PET-OMAD-S (machine-learned potential) gives HgTe [P3221] (remark: without LO-TO splitting) a top zone-centre optical mode of 169 cm^-1. In the lab, HgTe (zinc blende, F-43m) shows a highest zone-centre phonon of 116 cm⁻¹ (film, 1.5 K, resonant Raman scattering).
PET-MAD-S 1.6 (machine-learned potential) gives zinc silicon arsenide [R3m] (+2% biaxial strain in the (11-20) plane) (remark: without LO-TO splitting) a top zone-centre optical mode of 434 cm^-1.
GGA-PBEsol predicts that ordered Sn0.1Ge0.3Si0.6 [Imm2] (+3% biaxial strain in the (100) plane) (remark: without LO-TO splitting) has a top zone-centre optical mode of 450 cm^-1.
r²SCAN predicts that Cs2KMoBrF5 [I4mm] (+3% biaxial strain in the (001) plane) (remark: without LO-TO splitting) has a top zone-centre optical mode of 474 cm^-1.
r²SCAN gives Pd2CuSn [I4/mmm] (-4.5% biaxial strain in the (010) plane, other dimensions held) (remark: without LO-TO splitting) a top zone-centre optical mode of 241 cm^-1.
GGA-PBEsol predicts that cobalt diantimonide [I4/mcm] (remark: without LO-TO splitting) has a top zone-centre optical mode of 168 cm^-1.
MACE-MPA-0 (machine-learned potential) gives CdLaCuGa2 [I-4m2] (remark: without LO-TO splitting) a top zone-centre optical mode of 202 cm^-1.
r2SCAN+rVV10 predicts that Ga2Se2Te [R3m] (remark: without LO-TO splitting) has a top zone-centre optical mode of 233 cm^-1.
r²SCAN gives HgZnTe2 [I-42d] (remark: without LO-TO splitting) a top zone-centre optical mode of 178 cm^-1.
vdW-DF3-opt1 predicts that KIBr2 [P63/mmc] (remark: without LO-TO splitting) has a top zone-centre optical mode of 209 cm^-1.
r²SCAN gives La3Zn2Ga [P4/mmm] (remark: without LO-TO splitting) a top zone-centre optical mode of 117 cm^-1.
SevenNet-0 (machine-learned potential) predicts that ZrNb3C2N2 [P3m1] (remark: without LO-TO splitting) has a top zone-centre optical mode of 600 cm^-1.
r2SCAN+D3(BJ) predicts that ordered In0.5Ga0.5S0.75Se0.25 [P3m1] (remark: without LO-TO splitting) has a top zone-centre optical mode of 333 cm^-1.
PET-OMAD-S (machine-learned potential) predicts that ordered In0.25Ga0.5Al0.25As [I-42m] (remark: without LO-TO splitting) has a top zone-centre optical mode of 354 cm^-1.
r²SCAN gives CsHF [C2/m] (remark: doubtful; without LO-TO splitting) a top zone-centre optical mode of 4235 cm^-1.
HSE12 predicts that MnOsAl [P4/nmm] (remark: without LO-TO splitting) has a top zone-centre optical mode of 400 cm^-1.
CHGNet 0.3.0 (machine-learned potential) predicts that niobium arsenide [I41md] (+2% biaxial strain in the (110) plane, other dimensions held) (remark: without LO-TO splitting) has a top zone-centre optical mode of 148 cm^-1. In experiments on NbAs (I41md), the highest zone-centre phonon is 268 cm⁻¹ (at room temperature, by Raman spectroscopy, on a single crystal).
SevenNet-l3i5 (machine-learned potential) predicts that CaPtNiGa2 [I-4m2] (remark: doubtful: it relaxed to a cell whose proportions differ from the given one's by over 8%; without LO-TO splitting) has a top zone-centre optical mode of 218 cm^-1.
PET-OMAD-S+D3(BJ) (machine-learned potential) gives ordered Ga0.8Al0.2As0.6Sb0.4 [R3m] (-2.4% biaxial strain in the (10-10) plane) (remark: without LO-TO splitting) a top zone-centre optical mode of 379 cm^-1.
HSE06+D3(BJ) gives zirconium trisulfide [P21/m] (+3% uniaxial strain along [010]) (remark: without LO-TO splitting) a top zone-centre optical mode of 556 cm^-1. Experiment gives unstrained ZrS3 (monoclinic ZrS3 type, P21/m) a highest zone-centre phonon of 527 cm⁻¹ (Raman spectroscopy).
r²SCAN predicts that Ba4Ag [Pm-3m] (remark: without LO-TO splitting) has a top zone-centre optical mode of 105 cm^-1.
PET-OMat-S (machine-learned potential) predicts that Cd4HgTe5 [R3m] (at 8 GPa) (remark: without LO-TO splitting) has a top zone-centre optical mode of 184 cm^-1.
HSE gives CuAu-type NbIr (remark: without LO-TO splitting) a top zone-centre optical mode of 211 cm^-1.
GGA-PBEsol gives Sc3N2 [P-3m1] (+1.5% biaxial strain in the (0001) plane, other dimensions held) (remark: without LO-TO splitting) a top zone-centre optical mode of 523 cm^-1.
MACE-MPA-0+D3(BJ) (machine-learned potential) gives ZnSbSe2S [P-1] (remark: without LO-TO splitting) a top zone-centre optical mode of 332 cm^-1.
HSE gives CdSiF6 [R-3] (+2% biaxial strain in the (10-10) plane) (remark: without LO-TO splitting) a top zone-centre optical mode of 707 cm^-1.
GGA-PBEsol predicts that CdHOBr [P63mc] (+1.5% biaxial strain in the (0001) plane) (remark: without LO-TO splitting) has a top zone-centre optical mode of 3544 cm^-1.
PET-OMAD-S (machine-learned potential) gives RbLaSe2 [P-3m1] (remark: without LO-TO splitting) a top zone-centre optical mode of 145 cm^-1.
r²SCAN gives magnesite (MgCO3) [R-3c] (remark: without LO-TO splitting) a top zone-centre optical mode of 1460 cm^-1. Measurements on it find a highest zone-centre phonon of 1446 cm⁻¹ (single crystal, Raman).
HSE predicts that Cd4Zn2Se2Te3S [P1] (+1% biaxial strain in the (100) plane) (remark: without LO-TO splitting) has a top zone-centre optical mode of 267 cm^-1.
PET-MAD-S 1.6 (machine-learned potential) predicts that AlB4N5 [I-4] (remark: without LO-TO splitting) has a top zone-centre optical mode of 1051 cm^-1.
GFN1-xTB (tight binding) predicts that B2NAs [R3m] (remark: without LO-TO splitting) has a top zone-centre optical mode of 1019 cm^-1.